{"compound": "tetradymite-type Sb₂SeTe₂", "system": "Y substituting for Sb (Y_Sb), 1 in 14", "method": "PET-OMat-S+D3(BJ) (machine-learned potential)", "energy of substitution [eV]": -3.30}
{"compound": "GaAl₅P₂As₄", "space_group": "P3m1", "system": "neutral Al-on-P antisite (Al_P) (next to 4 Al), 48-atom cell", "method": "HSE06", "remark": "doubtful", "total spin magnetic moment of the cell [μ_B]": 2, "computed widest band gap in the vicinity of the Fermi level [eV]": 0.415}
{"compound": "delafossite CuGaO₂", "space_group": "R3̄m", "system": "Sb substituting for Ga (Sb_Ga), 25% Sb", "method": "HSE06", "computed widest band gap in the vicinity of the Fermi level [eV]": 2.023, "computed energy separation between the highest filled and lowest empty states [eV]": 2.023, "experiment": "undoped CuGaO2 (R-3m): band gap = 2.55 eV (powder, optical absorption)"}
{"compound": "BaIr", "space_group": "P6₃/mmc", "method": "PBEsol", "density of states within about 0.4 eV of the Fermi energy [states/eV per atom]": 1.198}
{"compound": "HfNbSeSTe₂", "space_group": "P1", "method": "r2SCAN+D3(BJ)", "energy of mixing ΔE_mix (reference states: HfNbSe₂Te₂ and HfNbS₂Te₂, both in space group Cm) [meV atom⁻¹]": 1.556}
{"compound": "CeTiGe", "space_group": "P4/nmm", "method": "r2SCAN", "net magnetization [μ_B/atom]": 0.73}
{"compound": "PbAl2ZrO6", "space_group": "P-3m1", "method": "HISS+SOC", "CBM effective mass [m_0]": 1.27}
{"compound": "Y₅Pd₄Ga", "space_group": "P4/mmm", "system": "(110)-oriented surface, 9.8 Å film", "method": "PET-OMat-S (machine-learned potential)", "surface energy σ [J/m^2]": 0.89}
{"compound": "Mo₃MnGa₂C₂", "space_group": "P3m1", "method": "BEEF-vdW", "density of states within about 0.4 eV of the Fermi energy [states/eV per atom]": 0.551, "near-EF spin polarization [%]": -16.14, "largest on-site spin moment [μ_B]": 2.139}
{"compound": "YRh₂Zn₄", "space_group": "P4₂/mnm", "system": "(100)-oriented surface, 3.7 Å film", "method": "BEEF-vdW", "remark": "doubtful: it includes the strain energy of another functional's geometry", "surface energy σ [J/m^2]": 1.23}
{"compound": "L21 VRu₂Ga", "system": "(110)-oriented surface, 8.4 Å film", "method": "PET-MAD-S 1.6 (machine-learned potential)", "surface energy σ [J/m^2]": 2.48}
{"compound": "LaAuZn₂Ge", "space_group": "I4mm", "system": "(100)-oriented surface, 6.3 Å film", "method": "AM05", "remark": "doubtful: the cell's symmetry or starting geometry may have kept it from a lower structure", "work function [eV]": 3.45}
{"compound": "MnIr8", "space_group": "I4/mmm", "system": "Ru substituting for Ir (next to 10 Ir and 2 Mn), 1 in 24", "method": "optPBE-vdW", "remark": "doubtful", "total spin magnetic moment of the cell [μ_B]": 3.496}
{"compound": "wurtz-stannite Ag₂CdSiS₄", "system": "Sb substituting for Si (Sb_Si), 1 in 4", "method": "PBEsol", "energy of substitution [eV]": 2.50}
{"compound": "Hf₂CoSb", "space_group": "P2₁/m", "method": "PET-OMat-S (machine-learned potential)", "volume [A^3/atom]": 19.5}
{"compound": "NbWTi2O8", "space_group": "Cmm2", "system": "neutral H interstitial, 24-atom cell", "method": "PBEsol", "density of states within about 0.4 eV of the Fermi energy [states/eV per atom]": 0.464}